Experiment gives unstrained ZnAl2O4 (Fd-3m) a volume of 9.44 Å³/atom (diffraction). Within PET-MAD-S 1.6 (machine-learned potential), ZnAl2O4 spinel (Fd-3m) (-2% biaxial strain in the (110) plane) is found to have a volume of 9.2 Å³/atom.

CaBa2B2S6 (C2/m) was studied in HISS, where its hole mass (harmonic mean over directions) equals 0.708 m_e.

Within DFT (r2SCAN), CsK2Cu3As2 (R-3m) is found to have a lowest optical phonon at the zone centre (negative if imaginary) of 49.72 cm⁻¹, a mean electronic relative permittivity of 6.972 and a long-wavelength refractive index (mean over directions) of 2.640.

YLa2Mg (I-4m2) was studied in DFT (r2SCAN), where its mean Fermi velocity equals 2.535 10⁵ m/s, its Drude plasma energy (mean over directions) equals 2.844 eV, its Drude plasma energy (in the basal plane) equals 2.865 eV, its Drude plasma energy (along c) equals 2.802 eV, its resistivity times mean free path, ρλ (mean over directions) equals 18.82 10⁻¹⁶ Ω m² and its resistivity times mean free path, ρλ (in the basal plane) equals 18.35 10⁻¹⁶ Ω m².